Computed values

PBE+D3(BJ) gives NbWS2Se2 (space group Cm, No. 8) an average layer spacing d_avg of 6.023 angstrom. PBE gives Be substituting for B (3-fold site) in B3N2As (space group Cm) (1 in 18) a substitutional energy of 0.55 eV. r²SCAN predicts that the (010) FeCoNi surface (space group Imm2, No. 44) (8.8 Å film) has a magnetization M of 1.83 μB/atom. PBEsol predicts that PtPdSe2S2 (space group P21/c) has a shortest interatomic distance d_min of 2.144 angstrom. r2SCAN+rVV10 gives a 2D sheet of SiH (space group P-3m1, No. 164) (2 layers) a cleaving energy of 0.17 J m⁻². optB86b-vdW predicts that a neutral S interstitial in Sn2S3Se (space group P3m1) (under +1% of biaxial strain in the (0001) plane, 24-atom cell, from the pure elements) (remark: doubtful: it includes the strain energy of another functional's geometry) has an energy of formation of 1.31 eV. B3LYP predicts that neutral Cu_{i} in wurtzite magnesium telluride (under -0.75% of biaxial strain in the (0001) plane, 36-atom cell) (remark: doubtful: the step to a band edge, which was taken from another method's bands, may not hold here) has a calculated largest energy gap near the Fermi level of 2.024 eV and a calculated HOMO-LUMO gap of 0.628 eV. In the lab, undoped MgTe (β, wurtzite, P63mc) shows a band gap of 3.49 eV (direct). PBE predicts that neutral V_{Al} (site 1 of 3) in NiAl5 (space group Cmmm, No. 65) (36-atom cell) has an average outward breathing displacement of the defect's nearest neighbours of -0.055 angstrom and a maximum host-atom displacement Δr_max of 0.489 angstrom. LDA gives a 2D sheet of litharge (lead(II) oxide) (2 layers) a calculated band-gap energy of 1.98 eV. Measurements on bulk PbO (tetragonal alpha-PbO, P4/nmm) find a band gap of 1.9 eV (optical measurement). PBE predicts that HfSSe (space group P3m1, No. 156) has an electron effective mass m* of 0.51 m_e. PBEsol gives a (10-10)-oriented surface of mercury telluride (HgTe) (space group P3221, No. 154) (9.1 Å film) an electron work function of 4.48 eV. Experimentally, HgTe (F-43m) has a work function of 5.9 eV. optB86b-vdW predicts that Mo3Ru5 (space group Pmm2, No. 25) (under +3% of biaxial strain in the (001) plane ({10-10} on the underlying hexagonal axes)) has a density of states within about 0.4 eV of the Fermi energy of 1.054 states/eV per atom. r²SCAN predicts that Al_{Si} (site 1 of 2) in TaSiC2 (space group P3m1, No. 156) (1 in 8) has a unit-cell edge length a of 3.249 angstrom, a lattice constant c of 10.83 angstrom, an average distance from the impurity site to the 4 nearest atoms of 2.026 angstrom and a volumetric strain based on volume per atom of 0.949 %. r²SCAN gives a 2D sheet of tetradymite-type Bi2Se2Te (1 layer) an electron affinity (EA) of 4.65 eV. LDA gives a 2D sheet of HfSTe (space group P3m1, No. 156) (2 layers) a density of states within about 0.2 eV of the Fermi energy of 0.241 states/eV per atom. PBEsol predicts that LaAg2 (space group Imma, No. 74) has a unit-cell edge length a of 4.790 angstrom, a b lattice parameter of 7.152 angstrom and a lattice constant c of 8.145 angstrom. PBEsol gives B20 CoSi (space group P213) a ΔH_f of -0.70 eV/atom. Experimentally, it has a formation enthalpy of -100 kJ/mol (298 K). r²SCAN predicts that the (110) L10 MnGa surface (space group P4/mmm, No. 123) (9.6 Å film) has a density of states within about 0.2 eV of the Fermi energy of 0.602 states/eV per atom, a spin polarisation of the electronic states near the Fermi level of -31.34 % and a largest local spin magnetic moment μ_spin of 3.708 μ_B. PET-OMat-S (machine-learned potential) predicts that ordered Cd0.5Zn0.5S0.5Se0.5 (space group P3m1, No. 156) has a ΔH_f of -0.68 eV/atom. PBEsol predicts that Ge_{Ga} (site 3 of 4) in ordered GaSb0.25As0.75 (space group P3m1, No. 156) (1 in 16) has a unit-cell edge length a of 4.110 angstrom, a lattice constant c of 13.42 angstrom, an average distance from the impurity site to the 4 nearest atoms of 2.568 angstrom and a volumetric strain based on volume per atom of 0.553 %. LDA predicts that the (110) D03 TaW3 surface (4.5 Å film) has a γ_surf of 3.43 J m⁻². revPBE predicts that a sheet of GeCrTe3 has a largest local spin magnetic moment μ_spin of 2.809 μ_B. revPBE+D3(BJ) gives the (100) InBAlAs3 surface (space group Imm2, No. 44) (5.7 Å film) (remark: doubtful: it includes the strain energy of another functional's geometry) a γ_surf of 0.96 J m⁻². r2SCAN+D3(BJ) gives a 2D sheet of yttrium monobromide (YBr) (space group P-3m1, No. 164) (1 layer) a cleaving energy of 0.23 J m⁻².